First-principles data

| Formula | Symmetry | Functional | Result | measured |
|---|---|---|---|---|
| PdP3O9 | P-1, no. 2 | r2SCAN shifted to the HSE06 gap | principal refractive index at 589 nm (3° from b) 1.71; refractive index at 589 nm in a direction 26° from the a axis 1.79; index of refraction at 589 nm for light polarized 25° from the c-axis 1.83 | - |
| Mg2(AsO4)F | Cc, no. 9 | r2SCAN shifted to the HSE06 gap | n_b(589 nm) 1.63; refractive index at 589 nm in a direction 7° from the a axis 1.63; refractive index at 589 nm for light polarized nearly perpendicular to the ab plane 1.64 | - |
| aragonite-type PbCO3 | - | r2SCAN shifted to the HSE06 gap | index of refraction along a at a wavelength of 589 nm 1.84; n_b(589 nm) 2.09; RI at 589 nm (along c) 2.09 | refractive index = 2.08 (cerussite, at 589 nm, single listed value), refractive index = 2.074 (along c, visible-light principal index beta) |
| LiBiMnCl6 | P-31c | r2SCAN+U+rVV10 shifted to the HSE06 gap | refractive index for 589 nm light polarised normal to the c axis 2.04; RI at 589 nm (along c) 1.98 | - |
| K3Bi2(PO4)3 | C2/c, no. 15 | r2SCAN shifted to the HSE06 gap + SOC | refractive index at 589 nm in a direction 44° from the a axis 1.84; index of refraction at 589 nm for light polarized 19° from the c-axis 1.86; n_b(589 nm) 1.86 | - |
| Bi4SnSe7 | P-3m1, no. 164 | r2SCAN+rVV10 shifted to the HSE06 gap | refractive index for 589 nm light polarised normal to the c axis 5.93; RI at 589 nm (along c) 4.99 | - |
| liebenbergite (Ni2SiO4) | - | r2SCAN+U shifted to the HSE06 gap | index of refraction along a at a wavelength of 589 nm 1.84; n_b(589 nm) 1.85; RI at 589 nm (along c) 1.88 | refractive index = 2.019 (orthorhombic, at 589 nm, greatest principal value), refractive index = 1.976 (orthorhombic, at 589 nm, least principal value) |
| K2Ni(C4O2S2)2·2H2O | P2_1/c, no. 14 | r2SCAN+rVV10 shifted to the HSE06 gap | refractive index at 589 nm in a direction 38° from the a axis 1.64; n_b(589 nm) 2.15; index of refraction at 589 nm for light polarized 39° from the c-axis 2.42 | - |
| YZnPO | P4/nmm, no. 129 | r2SCAN shifted to the HSE06 gap | refractive index for 589 nm light polarised normal to the c axis 3.17; RI at 589 nm (along c) 2.91 | - |
| orthorhombic NH4MnF3 | - | r2SCAN+U shifted to the HSE06 gap | index of refraction along a at a wavelength of 589 nm 1.51; n_b(589 nm) 1.50; RI at 589 nm (along c) 1.51 | NH4MnF3 (Pm-3m): refractive index = 1.49 (powder, at 589 nm, grain immersion); NH4MnF3 (cubic perovskite, Pm-3m): refractive index = 1.493 (visible range) |
| Cs2GdTbTe4 | P-3m1, no. 164 | r2SCAN+rVV10 shifted to the HSE06 gap | refractive index for 589 nm light polarised normal to the c axis 2.88; RI at 589 nm (along c) 2.66 | - |
| Li2AcInO4 | I-42m, no. 121 | r2SCAN shifted to the HSE06 gap | refractive index for 589 nm light polarised normal to the c axis 1.94; RI at 589 nm (along c) 1.99 | - |